First-principles data

Crystal & Space group & System & Method & Remark & Result & measured \\
\hline
rock-salt NaCl & Fm-3m & - & GGA-PBEsol & - & relative permittivity ε$_{r}$ (electronic contribution, averaged over directions) 2.568; polarization-averaged long-wavelength refractive index 1.603; n$_{e}$ − n$_{o}$ 0.000 & electronic permittivity 2.34, refractive index 1.49 (infrared) \\
tetragonal ordered Cd$_{0.5}$Hg$_{0.5}$Se & #115 & under biaxial strain of -1% in the (001) plane & Stillinger-Weber (force field) & - & strain energy 1.379 meV/atom; mean in-plane normal stress in the tension-positive convention -0.795 GPa & - \\
C54 TiGe2 & Fddd & -2.25% biaxial strain in the (001) plane & PET-OMat-S (machine-learned potential) & - & strain energy 10.51 meV/atom; mean in-plane normal stress in the tension-positive convention -4.828 GPa & - \\
orthorhombic BaPbTi$_{2}$O$_{6}$ & #25 & - & PBE+U & - & volume per atom 13.1 Å³/atom & - \\
CoVSe4 & Cmmm & at 10 GPa & PET-MAD-S 1.6 (machine-learned potential) & - & volume per atom 17.5 Å³/atom & - \\
tetragonal MgSnSTe & #123 & external pressure of 1 GPa & GGA-PBE & - & unit-cell parameter a 4.110 Å; unit-cell parameter c 6.056 Å; density 4.914 g/cm3; mean NN distance 2.906 Å; smallest first-neighbour distance of magnesium 2.906 Å; maximum first-shell Mg–neighbour separation r$_{max}$ 3.028 Å & - \\
monoclinic ordered MgSn$_{0.5}$Ge$_{0.5}$N$_{2}$ & #7 & +1% axial strain in the [001] direction & GGA-PBEsol & - & unit-cell parameter a 5.341 Å; lattice constant b 5.695 Å; unit-cell parameter c 8.668 Å; density 4.771 g/cm3; mean NN distance 1.945 Å; smallest first-neighbour distance of magnesium 2.063 Å & - \\
hexagonal sodium antimonide & - & - & GGA-PBEsol & - & electron band mass 0.07 m_e & - \\
Ti2PtAu & P4/mmm & - & GGA-PBE & - & ΔH$_{f}$ -0.63 eV per atom & - \\
Ga3P2As & Cc & - & GGA-PBEsol & - & volume per atom 20.9 Å³/atom & - \\
trigonal GeBi$_{4}$Te$_{7}$ & #164 & - & r2SCAN+rVV10 & - & theoretical band gap E$_{g}$ 0.60 eV & band gap 0.21 eV (electrical resistivity) \\
α-cristobalite GeO2 & P41212 & +1% uniaxial strain along [110] & DFT-LDA & - & volume per atom 13.0 Å³/atom & unstrained GeO2 (P42/mnm): volume 9.22 Å³/atom (diffraction) \\
GaSBr & - & two-dimensional structure, biaxial strain ε$_{∥}$ = +1% & PBE0@PBE & - & valence band maximum below the vacuum level 7.40 eV & - \\
Ru4Ir & Cm & +1.5% uniaxial strain along [010] & GGA-PBEsol & - & average DOS within approximately ±0.2 eV of the Fermi level 0.778 states/eV per atom; strain energy 4.834 meV/atom; σ$_{uniaxial}$ (tensile > 0) 7.744 GPa & - \\
trigonal ordered Cd$_{0.5}$Zn$_{0.5}$S$_{0.5}$Se$_{0.5}$ & #156 & +1.2% axial strain in the [0001] direction & HSEsol & - & theoretical band gap E$_{g}$ 1.53 eV & Cd0.5Zn0.5S0.5Se0.5 (wurtzite, P63mc): band gap 2.43 eV (film, 300 K, optical transmission) \\
monoclinic Na$_{3}$MnO$_{3}$ & #14 & - & PBE+U & - & largest local magnetic moment (spin contribution) 3.740 μ_B & - \\
tetragonal NdMn$_{2}$Si$_{2}$ & #139 & - & LAK & doubtful: it includes the strain energy of another functional's geometry & ΔH$_{f}$ -0.31 eV per atom & - \\
rhombohedral ordered In$_{0.4}$Ga$_{0.4}$Al$_{0.2}$P & #160 & external pressure of 1.5 GPa & MACE-MPA-0 (machine-learned potential) & - & volume per atom 22.7 Å³/atom & - \\
monoclinic BaMoP$_{2}$O$_{8}$ & #12 & (001) biaxial strain, ε$_{∥}$ = +1.6%, ε$_{⊥}$ = 0 & GGA-PBEsol & - & total magnetic moment per atom 0.17 Bohr magnetons per atom & - \\
monoclinic MnCoSb$_{6}$ & #12 & - & r²SCAN & doubtful: it includes the strain energy of another functional's geometry & ΔH$_{f}$ -0.06 eV per atom & - \\
rhombohedral RuCo$_{2}$Ni$_{2}$Si$_{10}$ & #160 & -3% axial strain in the [1$\bar{1}$00] direction & GGA-PBEsol & - & volume per atom 13.0 Å³/atom & - \\
antifluorite Rb2S & Fm-3m & -1% biaxial strain in the (001) plane & GGA-PBE & - & static dielectric constant 6.3 & - \\
tetragonal magnesium oxide & #136 & - & GW (G0W0@PBE) & - & theoretical minimum direct band gap 5.903 eV & MgO (Fm-3m): band gap 7.8 eV \\
Ba2RuTaO6 & P4/mmm & - & GGA-PBEsol & - & total magnetic moment per atom 0.10 Bohr magnetons per atom & - \\